Calculations on KGaAsH in P3m1 with DFT (LDA) yield a hole effective mass mh* harmonically averaged over directions of 0.194 mₑ.
Calculations on IrNi₃Rh₅ in No. 157 with DFT-PBEsol yield a calculated VBM–CBM gap of 0.00 eV.
Calculations on AlCGaLaMn₂ in No. 99 with DFT (LDA) yield a DOS within ~0.4 eV of EF of 0.750 states/eV per atom, a spin polarisation in the vicinity of the Fermi level of -17.71 % and a largest atomic spin magnetic moment of 0.977 μ_B.
With DFT-PBEsol, we obtain for ordered Mn₂Ga₀.₅Al₀.₅ in No. 65 a formation enthalpy of -0.22 eV atom⁻¹.
With DD-r2SCANH, we obtain for CdPb₂SSe₂ in No. 36 a calculated VBM–CBM gap of 1.70 eV.
Calculations on Sc2RhNi in P4/mmm with optB86b-vdW yield a volume per atom of 16.0 Å³/atom.
With DFT (LDA), we obtain for BOs in No. 109 an ab-plane ρ × λ of 9.332 10⁻¹⁶ Ω m² and a product of resistivity and electron mean free path along the c direction of 8.553 10⁻¹⁶ Ω m².
With DFT-r2SCAN, we obtain for ClLaO₄Sb₂ in No. 123 a hole effective mass mh* harmonically averaged over directions of 0.815 mₑ.
Calculations on AuBa₄Zn in No. 123 with rVV10 yield a volume per atom of 41.8 Å³/atom.
Calculations on IrSi₂Y₂ in No. 127 with AM05 yield a volume per atom of 18.4 Å³/atom.
With MACE-MPA-0 (machine-learned potential), we obtain for Sr2MgAl3 in Cm a volume per atom of 26.6 Å³/atom. As measured, Sr2MgAl3 (P63/mmc) has a volume of 29.69 Å³/atom (293 K, diffraction).
With PET-OMat-S (machine-learned potential), we obtain for GaWO4F in P4/nmm an incompressibility of 78 GPa.
With rev-vdW-DF2, we obtain for r-BN in No. 160 (under biaxial strain of +1% in the (0001) plane) (remark: without LO-TO splitting) a highest Γ-point phonon frequency of 1289 cm⁻¹. When unstrained BN (rhombohedral, ABC stacking, R3m) is measured, the highest zone-centre phonon is 1366 cm⁻¹ (powder, Raman spectroscopy).
Calculations on IrMgPtTi in No. 216 with SOGGA11 (remark: without LO-TO splitting) yield a highest Γ-point phonon frequency of 323 cm⁻¹.
With BEEF-vdW, we obtain for GaPt₃ in No. 221 (cell parameters taken from Pt₃Pb) a calculated VBM–CBM gap of 0.00 eV.
Calculations on ordered InP₀.₈Sb₀.₂ in No. 119 with DFT-PBEsol yield a minimum optical phonon frequency ω_min at the Γ point (imaginary modes negative) of 35.80 cm⁻¹.
With DFT-PBEsol, we obtain for hcp Co (uniaxially strained by -1% along [1-100]) a net magnetization of 1.58 μB/atom. In the lab, unstrained Co (P63/mmc) shows a saturation moment per atom of 1.7 μB (0 K).
Calculations on ω-Nb in P6/mmm with PET-OMat-S (machine-learned potential) yield a volume per atom of 18.7 Å³/atom. Experimentally, Nb (Im-3m) has a volume of 18.07 Å³/atom (diffraction).
With DFT-r2SCAN, we obtain for InGaAl3As5 in R3m a hole effective mass mh* harmonically averaged over directions of 0.233 mₑ.
Calculations on ordered Mg₀.₅Zn₀.₅Te in No. 162 with DFT (LDA) yield a DOS within ~0.4 eV of EF of 0.278 states/eV per atom.
With r2SCAN+D3(BJ), we obtain for vacancy-ordered double perovskite Br₆Cs₂Zr a minimum optical phonon frequency ω_min at the Γ point (imaginary modes negative) of 34.28 cm⁻¹, an orientationally averaged electronic relative permittivity εr,∞ of 3.348, a directionally averaged long-wavelength refractive index of 1.830 and a linear birefringence (e-ray index minus o-ray index) of 0.000.
Calculations on Pt₈Ta in No. 139 (uniaxial [100] strain of +1.6%, laterally clamped) with DFT-r2SCAN (remark: without LO-TO splitting) yield a highest Γ-point phonon frequency of 172 cm⁻¹.
Calculations on 2H-MoTe2 in P63/mmc (at 1 GPa) with rev-vdW-DF2 yield a volume per atom of 25.0 Å³/atom. Experimentally, MoTe2 (P63/mmc) at ambient pressure has a volume of 24.96 Å³/atom (diffraction).
Calculations on Ca₃STe₂ in No. 164 with HISS yield a calculated minimum direct band gap of 3.607 eV.
With PET-OMat-S (machine-learned potential), we obtain for Cd4HgSeTe4 in R3m a modulus of rigidity (Hill average) of 13.76 GPa, a Young's modulus (Voigt–Reuss–Hill average) of 36.54 GPa, a C11 of 57.65 GPa, a C12 of 25.90 GPa, a C13 of 22.58 GPa and a C33 of 61.42 GPa.
With DFT-PBEsol, we obtain for H₄KMgRb in No. 107 (at p = 10 GPa) a minimum optical phonon frequency ω_min at the Γ point (imaginary modes negative) of 115.0 cm⁻¹, an orientationally averaged electronic relative permittivity εr,∞ of 3.595, a directionally averaged long-wavelength refractive index of 1.896 and a linear birefringence (e-ray index minus o-ray index) of -0.022.
With DFT-r2SCAN, we obtain for C49 Ge₂Hf (under biaxial strain of -1.5% in the (010) plane) a DOS within ~0.2 eV of EF of 0.289 states/eV per atom, an energy relative to the unstrained structure of 6.478 meV atom⁻¹ and an average in-plane normal stress (+ tensile, − compressive) of -3.938 GPa.
Calculations on Cd₂S₃SeZn₂ in No. 160 with PET-OMAD-S (machine-learned potential) yield a volume per atom of 22.7 Å³/atom.
Calculations on CHf₂In MAX phase with DFT-HSE06 yield a volume per atom of 17.6 Å³/atom.
With OFR2, we obtain for AuH₂Ti₂ in No. 139 a volume per atom of 10.8 Å³/atom.
Calculations on O1-NiO₂ in No. 164 with HISS+SOC yield a calculated VBM–CBM gap of 2.61 eV.
Calculations on SrBe2PAs in I4mm with DFT-HSE06 yield a calculated VBM–CBM gap of 1.27 eV.